First-principles data

Crystal & Space group & Method & Result & experiment \\
\hline
Ti-Au-Al compound Ti$_{2}$Au$_{6}$Al & P4$_{2}$/mnm & DFT-r2SCAN & volume-normalized absorption cross section of a small nanosphere in water (400–700 nm) 12 μm²/μm³; volume-normalized absorption cross section of a small nanosphere in water (700–1350 nm) 6.3 μm²/μm³ & - \\
Cu-Ag-Zn-Al compound CuAgZnAl & P4mm & DFT-r2SCAN & perceptual lightness L* 85; a* coordinate in CIELAB color space 0.00; b* -2; metric chroma C*$_{ab}$ 2 & - \\
Ba-Cu-Sn compound BaCuSn$_{2}$ & Cmcm & DFT-r2SCAN & V$_{zz}$(Ba) -3.02 ×10²¹ V/m²; (V$_{xx}$ − V$_{yy}$)/V$_{zz}$ at the Ba site 0.55; magnitude of the Ba quadrupole coupling constant 17.2 MHz; highest ν$_{NQR}$(Ba) 9.04 MHz; V$_{zz}$(Cu) -0.93 ×10²¹ V/m²; (V$_{xx}$ − V$_{yy}$)/V$_{zz}$ at the Cu site 0.95 & - \\
La-Pd-Ga compound La$_{2}$PdGa$_{3}$ & P6$_{3}$/mmc & DFT-r2SCAN & lanthanum 5d density of states at the Fermi energy per eV per lanthanum atom 0.64; lanthanum 4f density of states at the Fermi energy per eV per lanthanum atom 0.078; palladium 4d density of states at the Fermi energy per eV per palladium atom 0.22; gallium 4s density of states at the Fermi energy per eV per gallium atom 0.044; gallium 4p density of states at the Fermi energy per eV per gallium atom 0.24 & - \\
C$_{13}$H$_{13}$NO$_{2}$ & P2$_{1}$ & r2SCAN+rVV10 & nitrogen 2p occupation number per atom 4.1; normalized first moment of the occupied N 2p projected density of states about the VBM -5.57 eV & - \\
C$_{13}$H$_{13}$N$_{5}$S & P$\bar{1}$ & DFT-HSE06 & computed band-gap energy 3.60 eV & - \\
Ni$_{3}$Ag$_{3}$TeO$_{8}$ & C2/m & r2SCAN+U & bulk modulus B$_{0}$ 114 GPa & - \\
Sc3AuAl3Si2 & P-62m & DFT-r2SCAN & mean Bader effective charge Q$_{B}$ of Sc 1.48 e; mean Bader effective charge Q$_{B}$ of Au -3.53 e; mean Bader effective charge Q$_{B}$ of Al 1.43 e; mean Bader effective charge Q$_{B}$ of Si -2.61 e & - \\
La-Au-Bi compound LaAu$_{2}$Bi & P6$_{3}$/mmc & r2SCAN+rVV10 & elastic stiffness C11 113 GPa; elastic stiffness C12 97.9 GPa; elastic stiffness C13 60.8 GPa; elastic stiffness C33 109 GPa; elastic stiffness C44 30.9 GPa & - \\
NaSn$_{4}$P$_{3}$O$_{12}$ & R3c & DFT-r2SCAN & V/N 16.3 Å³/atom & volume = 16.06 Å³/atom (293 K, diffraction) \\
MgOs$_{2}$O$_{6}$ (magnesium osmium oxide) & P4$_{2}$/mnm & DFT-r2SCAN & total magnetic moment per atom 0.00 μB/atom & - \\
Hf-Ru-Pd compound Hf$_{3}$Ru$_{2}$Pd & P4/mmm & DFT-r2SCAN & modulus of elasticity in shear 69.1 GPa; Young's modulus (Y) 185 GPa; Poisson's ratio (μ) 0.34; crystallographic density D$_{x}$ 13.5 g/cm³; bulk modulus −V(∂P/∂V) 188 GPa; A^U 0.35 & - \\
Au-Sn compound AuSn$_{3}$ & I$\bar{4}$2m & DFT-r2SCAN & ε$_{2}$ at 0.5 eV excluding the intraband (Drude) term 162; ε$_{2}$ at 0.75 eV excluding the intraband (Drude) term 129; ε$_{2}$ at 1 eV excluding the intraband (Drude) term 95; ε$_{2}$ at 1.25 eV excluding the intraband (Drude) term 81; ε$_{2}$ at 1.5 eV excluding the intraband (Drude) term 58; ε$_{2}$ at 2 eV excluding the intraband (Drude) term 31 & - \\
CrV$_{3}$O$_{9}$ (chromium vanadium oxide) & C2/c & r2SCAN+U & ratio of bulk to shear moduli (K/G) 1.45; P-wave velocity V$_{P}$ 5.34 km s⁻¹; transverse elastic wave velocity v$_{t}$ 3.20 km s⁻¹; v$_{m}$ 3.54 km s⁻¹; Debye temp. 428 K; minimum lattice contribution to the thermal conductivity 1.1 W m⁻¹ K⁻¹ & - \\
Ba$_{2}$O$_{2}$H$_{2}$ICl & P3m1 & DFT-r2SCAN & formation energy from the elements -2.18 eV/atom & - \\
Ti-Ta-Mn compound Ti$_{3}$TaMn & C2/m & DFT-r2SCAN & average volume of titanium atoms by Bader partitioning 13.0 Å3; average volume of tantalum atoms by Bader partitioning 22.7 Å3; average volume of manganese atoms by Bader partitioning 17.0 Å3 & - \\